Computed values

The (110) surface of Ti2MnFe (Fm-3m) (4.1 Å film) was studied in DFT-PBEsol, where its mean density of states in a window of roughly ±0.2 eV centred on E_F equals 1.292 states/eV per atom, its spin polarisation in the vicinity of the Fermi level equals -36.20 % and its largest atomic spin magnetic moment equals 2.091 μ_B. A neutral S interstitial in Zr3NbS8 (R-3m) (24-atom cell) was studied in DFT-HSE06, where its mean density of states in a window of roughly ±0.4 eV centred on E_F equals 0.291 states/eV per atom. Within PBEsol+DMFT, the (001) surface of nickel germanide NiGe (P4/nmm, no. 129) (9.6 Å thick film) is found to have a calculated energy gap of 0.0 eV. Within DFT-r2SCAN, W-site Ni in tungsten boride W2B (I4/mcm, no. 140) (1-in-16 replacement) is found to have a mean density of states in a window of roughly ±0.4 eV centred on E_F of 0.448 states/eV per atom. Within SevenNet-0 (machine-learned potential), a neutral Cu vacancy in Tl2Cu2HfSe4 (C2/m) (27-atom cell, from the pure elements) is found to have a formation energy E_f of 0.2 eV. Within GAM, Rh-site Co in a sheet of rhodium aluminum chloride RhAlCl6 (1-in-4 replacement) is found to have a CBM depth below vacuum of 5.7 eV. the indium telluride In2Te5 (C2/m, no. 12) was studied in r²SCAN+D3(BJ), where its CBM effective mass equals 0.31 m_0. the yttrium palladium selenide Y2PdSe (R-3m, no. 166) was studied in DFT-r2SCAN, where its mean density of states in a window of roughly ±0.2 eV centred on E_F equals 0.685 states/eV per atom and its average Fermi velocity equals 3.528 10⁵ m/s. Within optB88-vdW, a (110) thin film of titanium nickel germanide TiNiGe (thickness ≈ 8 Å, indices referred to the ordered cell, Si substituted for the outermost Ge) is found to have a CBM depth below vacuum of 3.8 eV. The (11-20) surface of SrZn2F6 (P-31m) (10.6 Å film) was studied in HISS, where its calculated direct band gap equals 7.750 eV. Au-site Co (site 2 of 4) in Au-Ag-In compound Au9AgIn2 (P4/mmm, no. 123) (1-in-18 replacement) was studied in r²SCAN+rVV10 (remark: doubtful: it includes the strain energy of another functional's geometry), where its substitution energy E_sub equals 0.6 eV. A neutral P vacancy (next to 4 S) in LaTl2P2S7 (C2/m, no. 12) (supercell of 24 atoms) was studied in DFT-r2SCAN (remark: doubtful), where its net spin magnetisation per cell equals 0.333 μ_B and its largest atomic spin magnetic moment equals 0.129 μ_B. The (110) surface of zirconium titanium nitride Zr4TiN5 (I4/m, no. 87) (20.1 Å thick film) was studied in DFT-r2SCAN, where its mean nearest-neighbor separation equals 2.191 Å, its vertical distance between the film's topmost and bottommost nuclei equals 19.08 Å and its shortest interatomic distance d_min equals 2.086 Å. Within DFT (LDA), a neutral Zr-on-Ge antisite in Zr5Ge2Sb (Fmmm, no. 69) (vs. pure elements, 32 atoms/cell) (remark: doubtful: it includes the strain energy of another functional's geometry) is found to have a formation energy E_f of 2.9 eV. Within DFT-PBEsol, the (100) surface of Ca-Au-Bi compound CaAuBi2 (I4/mmm, no. 139) (4.7 Å thick film) is found to have a mean density of states in a window of roughly ±0.2 eV centred on E_F of 0.467 states/eV per atom. A neutral Ta vacancy (site 1 of 2) in TaNbN2 (P-62m) (36-atom cell, from the pure elements) was studied in DFT-r2SCAN, where its formation energy E_f equals 3.6 eV. Within DFT (LDA), the (110) surface of titanium tantalum germanide Ti2TaGe (P4/mmm, no. 123) (11.7 Å thick film) (remark: doubtful: it includes the strain energy of another functional's geometry) is found to have a surface energy γ of 2.1 J/m^2. The (010) surface of rubidium gold copper telluride Rb2AuCuTe2 (C2/m, no. 12) (8.1 Å thick film) was studied in DFT (LDA) (remark: doubtful: it includes the strain energy of another functional's geometry), where its surface energy γ equals 0.3 J/m^2. The (001) surface of tin oxide SnO2 (Fd-3m, no. 227) (4.5 Å thick film) was studied in DFT (LDA), where its ionization potential equals 6.8 eV. When SnO2 (rutile, P42/mnm) is measured, the ionisation energy is 8.5 eV. Within HISS, the (100) surface of lanthanum iridium gallium germanide LaIr2GaGe (P4/nmm, no. 129) (10.5 Å thick film) is found to have a mean density of states in a window of roughly ±0.2 eV centred on E_F of 0.414 states/eV per atom. The (001) surface of Hf-Ta-Ru compound Hf5TaRu6 (Immm, no. 71) (13.6 Å thick film) was studied in r²SCAN+SOC (remark: doubtful: it includes the strain energy of another functional's geometry), where its surface energy γ equals 2.3 J/m^2. Within MACE-MPA-0 (machine-learned potential), a neutral Ge vacancy in sodium indium germanide NaInGe (F-43m, no. 216) (vs. pure elements, 24 atoms/cell) is found to have a formation energy E_f of 0.4 eV. A neutral Ca-on-Lu antisite in CaLu2O4 (Fd-3m) (28-atom cell) was studied in DFT (LDA), where its net spin magnetisation per cell equals 0.946 μ_B and its largest atomic spin magnetic moment equals 0.067 μ_B. Within DFT-HSE06, the (11-20) surface of MgZn2SSe2 (P3m1) (4.0 Å film) is found to have a CBM depth below vacuum of 3.0 eV.